| Compound | Symmetry | Case | experiment | Method | Remark | Result |
|---|---|---|---|---|---|---|
| KLaCr2O8 | P21/c | species: O2 | - | r2SCAN+U | - | energy to give off O2 1.92 eV per molecule; mass that the first step gives off as O2 8.8 % |
| Er₂(CN₂)NBr | No. 65 | - | - | r2SCAN+rVV10 | - | energy of formation -1.56 eV per atom |
| Fe₂AlB₂ | No. 65 | - | shear modulus 107.7 GPa (298 K, mechanical resonance), Young's modulus 264.5 GPa (298 K, mechanical resonance) | r²SCAN | - | shear modulus 157 GPa; Young's modulus 383 GPa |
| SrAg2SnSe4 | I222 | - | - | HSE06 | - | calculated band gap 0.61 eV |
| CaY₇Cr₈Te₈O₄₈ | No. 2 | - | - | r2SCAN+U | the magnetic order is undecided | net moment 0.15 μB per atom |
| LiMnO(AsO4) | P-1 | - | - | r2SCAN+U+rVV10 | - | volume 10.2 Å³ per atom |
| Ca2PdZn | P21/m | - | - | r²SCAN | - | energy of formation -0.52 eV per atom |
| MoCoB | Pnma | - | volume 10.39 Å³/atom (diffraction) | r²SCAN | - | volume 10.1 Å³ per atom |